Calculations on AcCdSb in P6_3/mmc with DFT (r2SCAN) yield a width of the hyperbolic range of photon energy of 0.00 eV, a chroma C* of 8, a lightness L* of 74, a redness a* of 7, a yellowness b* of 4 and a least plasma energy over polarisations of 2.67 eV. With hybrid DFT (HSE06), we obtain for Li2ZnSe2 in P2/m a theoretical band gap of 2.86 eV. Calculations on KFeZnAs2 in I-4m2 with DFT (r2SCAN) yield a formation energy of -0.43 eV per atom. Calculations on CaNi4B in P6/mmm with DFT (r2SCAN) yield a density of 6.48 g/cm³, an energy above competing phases of -6 meV/atom, a cohesive energy of 4.76 eV/atom and a states at Fermi level of 0.52 per eV per atom. With DFT (r2SCAN), we obtain for Ag2Mo2O7 in P-1 a volume of 13.3 Å³ per atom. As measured, it has a volume of 13.36 Å³/atom (diffraction). Calculations on Cs2KInCl6 in Fm-3m with r2SCAN+rVV10 yield a volume of 32.0 Å³ per atom. With r2SCAN+rVV10, we obtain for Cs2PbI2Br2 in I4/mmm (remark: or more) a hole mass in the heaviest direction of 50 mₑ. Calculations on Ba4AuHgSb2 in P4/mmm with r2SCAN+rVV10 yield a volume of 35.3 Å³ per atom.